Task: estimate the LDA result for Li2HfO3 [C2/c, #15].
Answer: harmonic average of the effective mass of holes over crystal directions 1.226 m₀

Q: What does PBEsol give for L12 PdCu3 ((001)-plane biaxial strain: +2%)?
A: The calculated band gap is 0.00 eV.
Measurements on unstrained PdCu3 (Fm-3m) find a band gap of 0 eV (a metal, no gap).

Task: estimate the PBEsol result for NiAg3 [P4/mmm] (-1.5% uniaxial strain along [110]).
Answer: lowest ω_opt(Γ) (< 0 if imaginary) 89.73 cm^-1

Q: What does PBE give for ordered Mg0.4Zn0.6O [R3m, #160] (ε_[0001] = -2%, uniaxial)?
A: The average volume per atom is 12.2 Å^3/atom.

Task: estimate the PBE result for CaCeZr2O7 [Imma, #74] ((100)-plane biaxial strain: -1.5%).
Answer: average volume per atom 13.4 Å^3/atom

Task: estimate the HSE06@PBE result for orthorhombic GeS ((100)-plane biaxial strain: -1.2%).
Answer: calculated minimum direct energy gap 1.543 eV
In experiments on unstrained GeS (Pnma), the smallest direct gap is 1.59 eV (single crystal, 295 K, photoreflectance).

Task: estimate the GFN1-xTB (tight binding) result for NbW2ReS8 [Pmm2, #25] (ε_[001] = -0.8%, uniaxial) (remark: doubtful: it relaxed to a cell whose proportions differ from the given one's by over 8%).
Answer: effective mass of electrons 2.45 m₀

Q: What does PET-OMat-S (machine-learned potential) give for TiAs [P63/mmc] (started as P63/mmc)?
A: The formation energy per atom is -0.91 eV atom⁻¹.